Calculated properties

1. tetragonal ordered Ba0.5Sr0.5HfO3 (P4/mmm, no. 123), uniaxial strain ∥ [001]: +1%: r2SCAN lattice constant a 4.127 Å, c lattice constant 8.351 Å, ρ 7.916 g/cc, average nearest-neighbor distance ⟨dNN⟩ 2.236 Å, shortest bond length from Hf to its first coordination sphere 2.058 Å, maximum distance from Hf to its first-shell neighbors 2.117 Å
2. monoclinic W2Hf2N5 (C2/m, no. 12), (001) biaxial strain, ε = +1.5%: optB88-vdW density of states N(E) averaged over approximately EF ± 0.2 eV 0.212 states/eV per atom
3. orthorhombic ZnNiSc (Cmcm, no. 63): PET-OMat-S (machine-learned potential) K0 104 GPa
4. rhombohedral ScSbSe2Te (R3m, no. 160): PBE+D3(BJ) lattice constant a 3.983 Å, c lattice constant 28.62 Å, ρ 5.728 g/cc, average nearest-neighbor distance ⟨dNN⟩ 2.790 Å
5. orthorhombic Al2Pt2CoTi (Amm2, no. 38): PBE density of states N(E) averaged over approximately EF ± 0.2 eV 0.745 states/eV per atom, spin polarization near the Fermi level 4.50 %, maximum spin magnetic moment on a single atom 0.124 μ_B
6. WS2, sheet, on the lattice of WSe2: r2SCAN calculated energy band gap 0.91 eV
7. tetragonal HfMgO3 (P4mm, no. 99): SCAN electron effective mass m* 0.42 m_0
8. trigonal Co6TiGe3Si3 (P3m1, no. 156): PBE density of states N(E) averaged over approximately EF ± 0.4 eV 0.753 states/eV per atom, spin polarization near the Fermi level -0.83 %, maximum spin magnetic moment on a single atom 0.180 μ_B
9. monoclinic In6TeSe2S3 (Cm, no. 8), uniaxial strain ∥ [100]: -2.4%: PET-MAD-S 1.6+D3(BJ) (machine-learned potential) strain energy 3.068 meV/atom, σ (uniaxial, tension positive) -1.418 GPa
10. orthorhombic Ge9C (Imm2, no. 44): GFN1-xTB (tight binding) lowest zone-center optical phonon frequency (negative if imaginary) -99.29 cm^-1
11. 1T-HfS2, uniaxial [1-100] strain of +2%, laterally clamped: MACE-MPA-0+D3(BJ) (machine-learned potential) strain energy 4.015 meV/atom, σ (uniaxial, tension positive) 2.934 GPa
12. γ-InSe (R3m, no. 160): r2SCAN+D3(BJ) atomic volume 29.6 A^3/atom
13. hexagonal Nb4TaCN4 (P-6m2, no. 187): PET-OMAD-S (machine-learned potential) lowest zone-center optical phonon frequency (negative if imaginary) 88.41 cm^-1
14. orthorhombic Al2InSc3N6 (Amm2, no. 38): r2SCAN calculated energy band gap 1.82 eV
15. rhombohedral TaAuLiCl6 (R3, no. 146): LDA+SOC density of states N(E) averaged over approximately EF ± 0.2 eV 0.617 states/eV per atom
16. AlAsO4 (P3121), +4.5% biaxial strain in the (0001) plane, other dimensions held: PBE0@PBE calculated energy band gap 6.62 eV
17. tetragonal NbAlO4 (I-4m2, no. 119): r2SCAN ρ 4.462 g/cc, average nearest-neighbor distance ⟨dNN⟩ 1.924 Å, lattice constant a 3.803 Å, c lattice constant 9.463 Å, average distance from the Al site to its 6 nearest neighbors 1.926 Å
18. CaWO3 (Pm-3m): r2SCAN (remark: without LO-TO splitting) top zone-centre optical mode 711 cm^-1
19. tetragonal SnHf2Ba3O9 (P4/mmm, no. 123): MACE-MPA-0+D3(BJ) (machine-learned potential) K0 155 GPa
20. GeBi2Te4, 2D sheet, in-plane strain: +3%, biaxial: revPBE (remark: doubtful) conduction band minimum below the vacuum level 4.65 eV
21. K3SbO3 (I-43m): SevenNet-l3i5 (machine-learned potential) speed of sound (longitudinal, polycrystalline) 3.606 km/s, polycrystalline shear wave velocity 2.029 km/s, Debye temperature from elastic constants 237.9 K
22. trigonal PtCs2C2 (P-3m1, no. 164): PBE calculated energy band gap 1.25 eV
23. orthorhombic ordered Ta0.5Nb0.5N (Pmm2, no. 25): PBE E_form -1.17 eV/atom
24. wurtzite ZnSe (P63mc): PBE (remark: doubtful) ⟨ε∞⟩ 7.208; vs observed: ZnSe (F-43m): electronic permittivity = 5.75 (286 K)
25. cubic ordered Al0.75Ga0.25Bi (P-43m, no. 215), (001) biaxial strain, ε = -1%: PBEsol atomic volume 31.6 A^3/atom
26. tetragonal RuSr2O2S2 (I4/mmm, no. 139), (110) biaxial strain, ε = +0.75%: PBEsol magnetic moment 0.26 Bohr magnetons per atom
27. monoclinic ordered Ge0.1Si0.9 (Cm, no. 8): PET-OMat-S (machine-learned potential) Debye temperature from elastic constants 569.0 K
28. hexagonal ordered W0.5Mo0.5N (P63/mmc, no. 194), uniaxial strain ∥ [1-100]: +1%: MACE-MPA-0 (machine-learned potential) atomic volume 10.0 A^3/atom
29. InBiPI, sheet: PBEsol average nearest-neighbor distance ⟨dNN⟩ 2.859 Å, geometric thickness (center to center of the outermost atoms) 5.029 Å, lattice constant a 4.080 Å, average distance from the I site to its 3 nearest neighbors 3.055 Å
30. TaW2Co2 (I4/mmm): EAM (force field) Voigt–Reuss–Hill shear modulus 80.13 GPa, isotropic Young's modulus in the Voigt–Reuss–Hill (VRH) scheme 212.4 GPa, c11 289.6 GPa, c12 167.3 GPa, c13 166.1 GPa, c33 250.3 GPa
31. rhombohedral Nb5C2N3 (R-3m, no. 166), under 8 GPa pressure: LDA calculated energy band gap 0.00 eV
32. hexagonal GaN (P-6m2, no. 187): PBEsol atomic volume 10.1 A^3/atom; vs observed: GaN (P63mc): volume = 11.52 Å³/atom (diffraction)